Computed values

* Mg2Pb5Se7 (space group P-1), V_Se (q = 0) center (site 1 of 4), 28-atom supercell: hybrid DFT (HSE06) calculated widest gap near the Fermi level 0.749 eV, calculated gap between filled and empty levels 0.749 eV
* CaMnC2O6 (space group R-3), Ag_Ca center, 1/4 substitution: HSEsol calculated widest gap near the Fermi level 4.195 eV, calculated gap between filled and empty levels 0.000 eV, net spin moment of the cell 19 μB, largest spin moment on one atom 4.601 μB
* Rb2PdHg2Cl8 (space group C2/m), F substituting for Cl (1-fold site), 1 in 16: hybrid DFT (HSE06) calculated widest gap near the Fermi level 3.532 eV, calculated gap between filled and empty levels 3.532 eV
* Zn8SSe7 (space group P3m1): DFT (r2SCAN) calculated widest gap near the Fermi level 1.927 eV, calculated gap between filled and empty levels 1.927 eV
* ordered Mg0.5Cd0.5In2O4 (space group C2/m): RS-DDH calculated widest gap near the Fermi level 2.518 eV, calculated gap between filled and empty levels 2.518 eV
* Cu2ZnSiS2Te2 (space group C2), Se_Te center, 1/8 substitution: hybrid DFT (HSE06) calculated widest gap near the Fermi level 1.782 eV, calculated gap between filled and empty levels 1.782 eV
* Ir3Si7 (space group Im-3m): hybrid DFT (HSE06) calculated widest gap near the Fermi level 0.821 eV, calculated gap between filled and empty levels 0.821 eV
* Pt3SnSeS7 (space group Cm): HSE06+D3(BJ) calculated widest gap near the Fermi level 1.371 eV, calculated gap between filled and empty levels 1.371 eV
* KOsF6 (space group R-3), V_F (q = 0) center, 24-atom supercell: DSH calculated widest gap near the Fermi level 4.663 eV, calculated gap between filled and empty levels 4.663 eV, net spin moment of the cell 8 μB, largest spin moment on one atom 2.524 μB
* wolframite-type ScNbO4 (space group P2/c), Na substituting for Sc, 1 in 4: DFT (r2SCAN) calculated widest gap near the Fermi level 2.987 eV, calculated gap between filled and empty levels 0.819 eV; vs measured: undoped ScNbO4 (monoclinic wolframite-type, P2/c): band gap 4.8 eV (powder, UV-vis diffuse reflectance)
* LaLuO3 (space group Pnma): hybrid DFT (HSE06) calculated widest gap near the Fermi level 6.361 eV, calculated gap between filled and empty levels 6.361 eV; vs measured: optical gap 5.6 eV (perovskite)
* LaSc2BiO6 (space group Pmm2), V_O (q = 0) center (next to 2 Bi and 2 Sc), 30-atom supercell: TASK calculated widest gap near the Fermi level 3.267 eV, calculated gap between filled and empty levels 3.267 eV
* Mg3Ga2SnO8 (space group Cm): evGW0@r2SCAN calculated widest gap near the Fermi level 4.765 eV, calculated gap between filled and empty levels 4.765 eV
* RbK2I3 (space group P-3m1): DFT-LDA calculated widest gap near the Fermi level 3.804 eV, calculated gap between filled and empty levels 3.804 eV
* AlB2N3, sheet: HISS calculated widest gap near the Fermi level 5.401 eV, calculated gap between filled and empty levels 5.401 eV
* Al5N3O3 (space group Pmm2), P substituting for O (2-fold site), 1 in 12: hybrid DFT (HSE06) calculated widest gap near the Fermi level 2.386 eV, calculated gap between filled and empty levels 2.386 eV, net spin moment of the cell 1 μB, largest spin moment on one atom 0.355 μB
* Sr3PbTe4 (space group Pmmm): BEEF-vdW calculated widest gap near the Fermi level 1.729 eV, calculated gap between filled and empty levels 1.729 eV
* Cs2VBr6 (space group Fm-3m), Pb substituting for V, 1 in 4: hybrid DFT (HSE06) (remark: doubtful) calculated widest gap near the Fermi level 1.430 eV, calculated gap between filled and empty levels 1.430 eV
* Rb2AgAsS4 (space group P-1), Cl substituting for S (site 3 of 4), 1 in 16: B3LYP calculated widest gap near the Fermi level 1.627 eV, calculated gap between filled and empty levels 1.627 eV, net spin moment of the cell 1 μB, largest spin moment on one atom 0.206 μB
* Pb2Sn4Se5Te (space group P3m1): hybrid DFT (HSE06) calculated widest gap near the Fermi level 0.401 eV, calculated gap between filled and empty levels 0.401 eV
* Li3HTeO4 (space group P21/m): mBEEF calculated widest gap near the Fermi level 4.225 eV, calculated gap between filled and empty levels 4.225 eV
* Ga2Al5As7 (space group R3m): HSEsol calculated widest gap near the Fermi level 1.848 eV, calculated gap between filled and empty levels 1.848 eV
* NaCd2InS4 (space group I-42m), In_Na (q = 0) center, 32-atom supercell: DFT (PBEsol) calculated widest gap near the Fermi level 0.901 eV, calculated gap between filled and empty levels 0.000 eV
* SrLa2RuO6 (space group R-3), Cl_O center, 1/24 substitution: evGW0@r2SCAN (remark: doubtful) calculated widest gap near the Fermi level 1.480 eV, calculated gap between filled and empty levels 1.480 eV